DFT results

CePd5Al2 (I4/mmm) by DFT-r2SCAN → bulk modulus 136 GPa
K2Sn(SeO4)2 (R-3m) by DFT-r2SCAN → bulk modulus 46 GPa
MgCoGe (P4/nmm) by DFT-r2SCAN → bulk modulus 90 GPa
RuRh3 (Pm-3m) by DFT-r2SCAN → bulk modulus 297 GPa
CoP2O6 (C2/c) by r²SCAN+U+rVV10 → bulk modulus 73 GPa
LiHfON (P4/mmm) by r²SCAN+rVV10 → bulk modulus 223 GPa
Ge2Te3 (P-31m) by r²SCAN+D4 → bulk modulus 14 GPa
Ti4Al (Imma) by DFT-PBEsol → bulk modulus 118 GPa
Cs2CaI4 (I4/mmm) by DFT-r2SCAN → bulk modulus 12 GPa
Zr8O2N3 (C2/m) by DFT-r2SCAN → bulk modulus 187 GPa
Ca3Ni7B2 (R-3m) by DFT-r2SCAN → bulk modulus 114 GPa
Sr2SiS4 (P2_1/m) by r²SCAN+rVV10 → bulk modulus 41 GPa
TiV3N4 (Pm-3m) by DFT-r2SCAN → bulk modulus 281 GPa
BaCaTi2O6 (Amm2) by DFT-r2SCAN → bulk modulus 101 GPa
AlB15Se16 (Cm) by r²SCAN+D4 → bulk modulus 46 GPa
GdNi2Ga (Pmma) by r²SCAN+rVV10 → bulk modulus 108 GPa
Ni2Te (P4/nmm) by r²SCAN+rVV10 → bulk modulus 136 GPa
CaRuO4 (Pbcn) by DFT-r2SCAN → bulk modulus 86 GPa
C14 Laves phase BaMg2 by DFT-r2SCAN → bulk modulus 23 GPa
Zn2Co3O8 (P6_3mc) by DFT-r2SCAN → bulk modulus 180 GPa
Cr4Ni15Ga (I4/m) by DFT-r2SCAN → bulk modulus 191 GPa
Sc6Mg2N (Fm-3m) by DFT-r2SCAN → bulk modulus 65 GPa
K3Ni2O4 (Cmcm) by r²SCAN+U → bulk modulus 48 GPa
TaMo2O6 (P4_2/mnm) by DFT-r2SCAN → bulk modulus 233 GPa
Ti5Nb3 (Pmm2) by DFT-r2SCAN → bulk modulus 120 GPa
TiMo3Sb4O4F36 (P1) by r²SCAN+rVV10 → bulk modulus 16 GPa
alpha-SrCN2 (Pnma) by DFT-r2SCAN → bulk modulus 57 GPa
CuHgSeCl (Pbam) by DFT-r2SCAN → bulk modulus 35 GPa
ZrN (P6_3/mmc) by DFT-PBEsol → bulk modulus 267 GPa [experimental value: ZrN (Fm-3m): bulk modulus = 248 GPa]
Zr2SnN (P6_3/mmc) by DFT-r2SCAN → bulk modulus 149 GPa
HfFe6Ga6 (Immm) by DFT-r2SCAN → bulk modulus 137 GPa
pyrochlore Sm2Ti2O7 by DFT-r2SCAN → bulk modulus 202 GPa [experimental value: bulk modulus = 185.4 GPa (pyrochlore, single crystal, single-crystal high-pressure XRD)]